Calculated properties

defect chalcopyrite HgGa2Se4 (space group I-4), S substituting for Se, 1 in 20; HSE06@PBE; theoretical widest DOS gap near the Fermi level E_F: 1.804 eV; theoretical HOMO-LUMO gap: 1.804 eV [experimental value: undoped HgGa2Se4 (I-4): band gap = 1.95 eV]
ordered Sn0.125Si0.875 (space group No. 215), neutral vacancy on the silicon sublattice (V_Si) (next to 3 Si and 1 Sn), simulation box of 32 atoms; DFT (PBE); mean radial shift ⟨Δr⟩ of the defect's first neighbours (negative if inward): -0.346 angstrom; maximum displacement of a host atom from its unrelaxed position: 1.242 angstrom